Cs2BaF4 [I-42d] by HSE06 -> mean atomic volume 22.3 A^3/atom
Ca1 O5 V2 [C2/c, monoclinic] by r2SCAN -> mean atomic volume 12.2 A^3/atom
Cs1 I3 Si1 [R3m, rhombohedral] by r2SCAN -> mean atomic volume 43.4 A^3/atom
Al2 B2 O7 Sr1 [R32, rhombohedral] by r2SCAN -> mean atomic volume 13.9 A^3/atom [observed: volume = 13.84 Å³/atom (diffraction)]